hexagonal close-packed Ti: calculated and measured properties

Volume: calculated: GFN1-xTB (tight binding) 18.26 Å³/atom; BLYP 17.79 Å³/atom; PET-OMat-S (machine-learned potential) 17.33 Å³/atom; DFT-LDA 16.12 Å³/atom; GGA-PBEsol 16.69 Å³/atom; MS2 17.2 Å³/atom; vdW-DF2 18.07 Å³/atom; r2SCAN meta-GGA 17.3 Å³/atom; vdW-DF3-opt2 16.89 Å³/atom; HSE06 hybrid DFT 17.19 Å³/atom; r²SCAN+D4 17.22 Å³/atom; optB86b-vdW 16.91 Å³/atom; PBE0 17.16 Å³/atom; MEAM (force field) 17.61 Å³/atom | measured: 17.66 Å³/atom (diffraction)
Lattice constant a: calculated: GGA-PBE 2.938 Å; HSE06 hybrid DFT 2.927 Å; B3LYP 2.939 Å; AM05 2.902 Å; BEEF-vdW 2.934 Å; GGA-PBEsol 2.9 Å; RPBE 2.967 Å; PBE0 2.925 Å; MS2 2.928 Å; BLYP 2.962 Å; r2SCAN meta-GGA 2.936 Å; DFT-LDA 2.861 Å; SCAN 2.928 Å; OFR2 2.917 Å | measured: 2.95 Å (293 K); 2.951 Å; 2.95 Å (α, hcp)
Superconducting temperature: calculated: r²SCAN, by McMillan's formula 2.4 K; r²SCAN, by Allen and Dynes formula 2.5 K; r2SCAN meta-GGA 2.1 K; isotropic Eliashberg theory in r²SCAN 2.1 K | measured: 0.4 K (hcp); 0.387 K (natural isotopic composition); 0.39 K (bulk); 0.38 K